First-principles data

According to HSE06, klockmannite CuSe (P63/mmc) has a calculated band gap of 0.00 eV. According to r2SCANh, MoI2 (Cmce) has a calculated band gap of 2.55 eV. When RbAuI3 (C2/m) is measured, the band gap is 1.11 eV (distorted double perovskite, monoclinic, powder absorption spectroscopy). According to rev-vdW-DF2, RbAuI3 (C2/m) has a calculated band gap of 0.50 eV. As measured, KEuPSe4 (P21/m) has a band gap of 1.88 eV. According to HISS, KEuPSe4 (P21/m) (on the r2SCAN+rVV10 structure) has a calculated band gap of 2.17 eV. At the BLYP level, tolbachite (CuCl2) (remark: it relaxed far from the starting structure) shows a calculated band gap of 0.72 eV. In experiments on Na2SrGeS4 (R3c), the band gap is 3.8 eV (powder, optical absorption edge). At the r2SCANh level, Na2SrGeS4 (R3c) (on the r2SCAN structure) shows a calculated band gap of 3.82 eV. In experiments on Ga2O3 (C2/m), the band gap is 4.9 eV (direct). At the HSE06 level, beta-Ga2O3 (C2/m) shows a calculated band gap of 4.17 eV. At the r2SCANh level, BaSm2CuO5 (Pnma) (remark: 4f levels left out) shows a calculated band gap of 2.95 eV.